DFT results

A neutral vacancy on the N sublattice in ordered Zr0.8Ti0.2N (C2/m) was studied in DFT (r2SCAN), where its change of the net moment by a vacancy equals 0.00 μB.
Zn3Ba2Ge5 (Ibam) was studied in DFT (r2SCAN), where its shear modulus equals 24 GPa and its Young's modulus equals 62 GPa.
Sn3Zr5S (10-12) (P6_3/mcm) was studied in DFT (r2SCAN), where its work function equals 3.53 eV.
tau-boride Co21V2B6 was studied in DFT (r2SCAN), where its bulk modulus equals 227 GPa.
HfSbTe (Immm) was studied in DFT (r2SCAN), where its energy of the cheapest swap of two unlike atoms equals 0.74 eV.
Zn5SeS4 (I-4m2) was studied in the study of doping limits (r2SCAN+rVV10, against HSE06's band edges), where its n-type doping limit below the conduction-band bottom equals 0.20 eV and its p-type doping limit above the valence-band top equals -0.36 eV.
Within DFT (r2SCAN), AuCa (Cmcm) is found to have a density of 7.81 g/cm³, an energy above competing phases of -43 meV/atom, a cohesive energy of 3.60 eV/atom and a states at Fermi level of 0.63 per eV per atom.
Within DFT (r2SCAN), the (012) surface of Sc3MgPt2 (Pmc21) is found to have a surface energy of 1.27 J/m².
Nb3Sr5O12F (10-11) (P6_3/m) was studied in band alignment in G0W0 (on r2SCAN's bands) (remark: about 0.4 eV less on a face of like energy; a learned potential puts a cut that couldn't be used 0.09 J/m² lower), where its ionisation energy by G0W0 at the most stable face equals 7.77 eV and its electron affinity by G0W0 at the most stable face equals 1.03 eV.
Within DFT (r2SCAN), CuCdGaS3 (Cm) is found to have an electronic permittivity by r2SCAN of 7.16.
shandite Tl2Rh3S2 was studied in DFT (r2SCAN), where its volume equals 18.8 Å³ per atom.
M'-thulium tantalate was studied in DFT (r2SCAN), where its density equals 9.67 g/cm³ and its energy above competing phases equals -68 meV/atom.
Ca4N2S (010) (Pnma) (atoms: as cut) was studied in r2SCAN+rVV10, where its semilocal ionisation energy equals 4.02 eV and its semilocal electron affinity equals 1.61 eV.
STPP (C2/c) was studied in r2SCAN+rVV10, where its volume equals 12.6 Å³ per atom. As measured, it has a volume of 13.08 Å³/atom (diffraction).
CeKGeSe4 (P2_1) was studied in DFT (r2SCAN) (remark: the magnetic order is undecided), where its largest atomic moment equals 1.02 μB, its magnetisation equals 0.06 T and its lead of parallel spins over the best other order equals 0.0 meV per magnetic atom.
MgMo3S4 (P-1) was studied in hybrid DFT (HSE06), where its computed least direct gap equals 2.00 eV and its computed band gap with spin-orbit coupling equals 1.86 eV.